DFT results

HSE06 hybrid DFT gives Cu3TaS3Te (#160) a cell volume per atom of 22.8 Å³/atom.
GAM gives the hafnium iron silicide HfFeSi (#129) (remark: doubtful: it relaxed to a cell whose proportions differ from the given one's by over 8%) a ΔEf of -0.73 eV per atom.
r²SCAN+D3(BJ) gives the calcium ruthenium arsenide CaRuAs (#129) a lowest optical-branch frequency at the BZ center (negative for an imaginary mode) of 139.1 1/cm.
r2SCAN meta-GGA gives the beryllium mercury sulfide Be3HgS4 (#215) a ΔEf of -0.86 eV per atom.
HSE06 hybrid DFT predicts that Li2GeTe3 (#44) has a calculated direct band gap of 0.744 eV.
HSE06 hybrid DFT predicts that the Pd-Ni-In-Sn compound PdNiInSn (#99) (-1.2% strain applied along the [001] axis) has a calculated electronic band gap of 0.00 eV.
MACE-MPA-0 (machine-learned potential) predicts that ScSbGa2O6 (#146) has a lowest optical-branch frequency at the BZ center (negative for an imaginary mode) of 58.96 1/cm.
MS0 predicts that CuSbF6 (#148) has a calculated electronic band gap of 0.00 eV.
DFT-LDA predicts that Sc4SnSbTe2 (P2/m) (on the lattice of Sc4SnAsTe2) has a near-Fermi-level density of states (DOS, window half-width ≈ 0.2 eV) of 0.342 states/eV per atom.
MACE-MPA-0+D3(BJ) (machine-learned potential) gives S8O (Pca21) (at 4 GPa) a cell volume per atom of 20.2 Å³/atom. Measurements on S8O (Pca21) at ambient pressure find a volume of 23.66 Å³/atom (diffraction).
DFT-LDA predicts that Ag4CuAuBi2Te8 (#119) has a near-Fermi-level density of states (DOS, window half-width ≈ 0.4 eV) of 0.594 states/eV per atom.
HSE06 hybrid DFT gives Li2AgF3 (P-3m1) (at 3 GPa) a cell volume per atom of 9.8 Å³/atom.
DFT (PBEsol) predicts that the Co-Au compound CoAu5 (#123) has a cell volume per atom of 16.0 Å³/atom.
HSE12 gives the Ru-Co-Pt-Al compound RuCoPt2Al6 (#156) a calculated electronic band gap of 0.00 eV.
DFT (PBEsol) predicts that the Ni-Au-Sn compound NiAuSn8 (#21) (biaxial ε∥ = -2%, (001) plane) has a near-Fermi-level density of states (DOS, window half-width ≈ 0.2 eV) of 0.385 states/eV per atom and a mean in-plane stress σ∥ (positive = tensile) of -3.205 GPa.
vdW-DF3-opt1 predicts that MgIn2GeN4 (Pmm2) has a near-Fermi-level density of states (DOS, window half-width ≈ 0.2 eV) of 0.052 states/eV per atom.
optB86b-vdW predicts that Ta4AuC2As (#187) (biaxial ε∥ = -0.8%, (0001) plane) has a near-Fermi-level density of states (DOS, window half-width ≈ 0.2 eV) of 0.400 states/eV per atom.
DFT-LDA predicts that ordered In0.75Ga0.25Lu (#123) has a R at 589 nm of 57.48 %, a n(589 nm) of 3.056, an extinction coefficient k at 589 nm of 3.507, a n(193 nm) of 0.883 and an extinction coefficient k at 193 nm of 2.303.
HSE06+D3 gives CO2 phase III a calculated electronic band gap of 8.33 eV.
rVV10 predicts that Sr2Pd4As3Pb (#115) has a near-Fermi-level density of states (DOS, window half-width ≈ 0.2 eV) of 0.595 states/eV per atom.
mBJ predicts that the lead tin sulfide Pb2SnS3 (#59) has a calculated electronic band gap of 1.32 eV.
PBEsol+D3(BJ) gives the mercury zinc telluride HgZn5Te6 (#156) (remark: doubtful: it includes the strain energy of another functional's geometry) a ΔEf of -0.25 eV per atom.
HSE06 hybrid DFT gives La2ZnSi (P4/mmm) a mean Fermi speed of 4.129 10⁵ m/s.
MACE-MPA-0 (machine-learned potential) predicts that YbZn2P2 (P-3m1) has a bulk modulus B0 of 78 GPa.
DFT (PBEsol) predicts that the rubidium niobium oxide Rb3NbO4 (#121) has a me* of 0.57 m_e.
HSE06 hybrid DFT predicts that the Pd-Au-Cu compound Pd6AuCu (#123) has a cell volume per atom of 14.9 Å³/atom.
DFT-LDA gives Rb2SeBr6 (#225) (constrained to the Rb2SeCl6 lattice) a me* of 0.28 m_e.
DFT-LDA predicts that CuGeSiP3 (#1) (ordered, space group Cm, 71% unlike pairs) has a near-Fermi-level density of states (DOS, window half-width ≈ 0.4 eV) of 0.116 states/eV per atom.
BLYP predicts that Ba2SrY3Ag3In3 (#44) has a calculated electronic band gap of 0.00 eV.
HSE06 hybrid DFT predicts that the Mo-Co-Ni-Ru compound Mo4Co2NiRu (#25) has a near-Fermi-level density of states (DOS, window half-width ≈ 0.4 eV) of 0.712 states/eV per atom.
HSE06 hybrid DFT predicts that Sn2GeS6 (R-3) (at 2 GPa) has a calculated electronic band gap of 1.91 eV.
rVV10 gives C7H5N3S6 (P-1) (remark: without LO-TO splitting) a highest-frequency Γ mode without LO–TO splitting of 3114 1/cm.